With G0W0 with the Bethe-Salpeter equation (from r²SCAN), we obtain for strontium gallium tantalate in #87 a computed optical energy gap from BSE on top of G0W0 of 5.43 eV, a lowest G₀W₀-BSE excitation energy at Q = 0 of 5.43 eV and a computed binding energy of the exciton associated with the optical gap of 0.94 eV.
With G0W0 with the Bethe-Salpeter equation (from r²SCAN), we obtain for Zn2TaN3 in Cmc21 (remark: estimated for the indirect exciton, with the direct one at 3.51 eV) a computed optical energy gap from BSE on top of G0W0 of 3.43 eV. In experiments on Zn2TaN3 (alloy, P63mc), the band gap is 2.4 eV (film, UV-Vis absorption).
With G0W0 with the Bethe-Salpeter equation (from r²SCAN), we obtain for SnTl2O3 in #62 a computed optical energy gap from BSE on top of G0W0 of 2.38 eV, a lowest G₀W₀-BSE excitation energy at Q = 0 of 2.38 eV and a computed binding energy of the exciton associated with the optical gap of 0.26 eV.
Calculations on PtLa2BaO5 in #127 with G0W0 with the Bethe-Salpeter equation (from r²SCAN) (remark: estimated for the indirect exciton, with the direct one at 3.68 eV) yield a computed optical energy gap from BSE on top of G0W0 of 3.41 eV.
With G0W0 with the Wannier-Mott model (from r²SCAN), we obtain for GaKTe2 in #122 (remark: with the binding by the Wannier-Mott model) a computed optical energy gap from BSE on top of G0W0 of 2.46 eV and a lowest G₀W₀-BSE excitation energy at Q = 0 of 2.46 eV.
Calculations on Ti3Zn2O8 in #186 with G0W0 with the Bethe-Salpeter equation (from r²SCAN) (remark: estimated for the indirect exciton, with the direct one at 3.85 eV) yield a computed optical energy gap from BSE on top of G0W0 of 3.77 eV.
With G0W0 with the Wannier-Mott model (from r²SCAN), we obtain for In2TiO5 in Pnma (remark: with the binding by the Wannier-Mott model) a computed optical energy gap from BSE on top of G0W0 of 3.71 eV and a lowest G₀W₀-BSE excitation energy at Q = 0 of 3.73 eV.
With G0W0 with the Bethe-Salpeter equation (from r²SCAN), we obtain for K2SeO4 in P21/c a computed optical energy gap from BSE on top of G0W0 of 3.46 eV, a lowest G₀W₀-BSE excitation energy at Q = 0 of 3.50 eV and a S1 exciton binding energy on the G₀W₀ band structure of 1.27 eV.